Na5CuO2S (P4/mmm): theory against experiment

Volume: experiment: 18.84 Å³/atom (diffraction) | calculated: DFT-r2SCAN 18.38 Å³/atom; r2SCAN+rVV10 18.15 Å³/atom; DFT-PBE 19.12 Å³/atom
Lattice constant a: experiment: 4.55 Å (diffraction) | calculated: DFT-r2SCAN 4.511 Å
Lattice constant c: experiment: 8.192 Å (diffraction) | calculated: DFT-r2SCAN 8.107 Å